Computed values

| Compound | Symmetry | System | Functional | Remark | Result | experimental value |
|---|---|---|---|---|---|---|
| TiNi$_2$Be | #225 | - | r²SCAN | - | shear modulus 55 GPa; Young's modulus 149 GPa | - |
| Lu$_2$CdO$_4$ | #227 | - | PBE | - | magnetic moment 0.00 μB per atom | - |
| KMn$_2$Cl$_6$ | #162 | - | PBE | - | formation energy -1.28 eV per atom | - |
| Heusler MgNi2In | Fm-3m | - | PBEsol | - | magnetic moment 0.00 μB per atom | - |
| CaLa$_2$ZrO$_6$ | #14 | - | r²SCAN | - | density 5.75 g/cm³; cohesive energy 6.92 eV/atom | - |
| Cs2CdPdF6 | Fm-3m | - | r²SCAN+rVV10 | - | magnetic moment 0.00 μB per atom | - |
| delafossite CuInO$_2$ | #166 | - | PBE | - | formation energy -1.11 eV per atom | - |
| PuO$_3$ | #221 | - | r²SCAN | - | formation energy -2.46 eV per atom | - |
| (ClO$_2$)IrF$_6$ | #59 | - | r²SCAN+rVV10 | - | volume 14.4 Å³ per atom | - |
| Li$_6$Hg$_2$S$_5$ | #12 | - | r²SCAN | - | magnetic moment 0.00 μB per atom | - |
| SrCdHf$_2$O$_6$ | #31 | - | r²SCAN | - | volume 13.1 Å³ per atom | - |
| MgOsSi | #62 | (100) surface plane | r²SCAN | - | work function 3.44 eV | - |
| CaGe$_2$F$_6$ | #31 | - | PBE | - | volume 23.7 Å³ per atom | - |
| MnCuZn$_2$ | #225 | - | r²SCAN | - | density 7.81 g/cm³; energy above competing phases 19 meV/atom; cohesive energy 2.61 eV/atom; states at Fermi level 0.34 per eV per atom | - |
| LiAg$_2$SbS$_3$ | #9 | - | r²SCAN+rVV10 | - | volume 21.0 Å³ per atom | - |
| Cs2Ag2F5 | P4/mmm | - | r²SCAN | the magnetic order is undecided | magnetic moment 0.00 μB per atom | - |
| Ti$_2$N$_2$ICl | #11 | - | r²SCAN | - | formation energy -1.58 eV per atom | - |
| LaNiAsO$_6$ | #149 | - | r²SCAN | - | density 5.67 g/cm³; cohesive energy 5.16 eV/atom | - |
| Rb$_2$KScF$_6$ | #87 | - | HSE06 | - | calculated least direct gap 8.88 eV | - |
| TaMoCl7 | P42/mmc | - | r²SCAN+U | - | magnetic moment 0.00 μB per atom | - |
| Pu$_2$O$_2$S | #164 | - | r²SCAN | - | largest atomic moment 4.31 μB | - |
| Ni$_3$Fe$_2$Te$_2$O$_{12}$ | #5 | - | r²SCAN | - | density 6.30 g/cm³; energy above competing phases 70 meV/atom; cohesive energy 4.48 eV/atom | - |
| CdF$_3$ | #204 | - | PBE | - | volume 18.7 Å³ per atom | - |
| GeSi$_2$O$_6$ | #5 | - | PBE | - | magnetic moment 0.00 μB per atom | - |
| NaAg$_2$SbS$_4$ | #23 | - | HSE06 | - | calculated band gap 0.87 eV | - |
| Sc$_3$Pd$_2$CuAl$_3$ | #189 | - | r²SCAN | - | volume 17.1 Å³ per atom | - |
| InTaO$_4$ | #63 | - | PBE | - | volume 15.4 Å³ per atom | InTaO4 (P2/c): volume 11.98 Å³/atom (diffraction) |
| EuIr4Si3 | P4/mmm | - | PBE | - | magnetic moment 0.00 μB per atom | - |
| Li$_4$Ni$_3$F$_{12}$ | #148 | - | HSE06 | - | band gap by HSE06 2.14 eV | - |
| BeAl2O4 | P-3m1 | - | r²SCAN | - | bulk modulus 226 GPa | BeAl2O4 (chrysoberyl, Pnma): bulk modulus 242 GPa (single crystal, isothermal, pressure derivative assumed 4, static compression) |
| AlAsO$_3$ | #62 | - | r²SCAN+rVV10 | - | magnetic moment 0.00 μB per atom | - |
| CaLaMgTaO6 | Pc | - | r²SCAN | - | magnetic moment 0.00 μB per atom | - |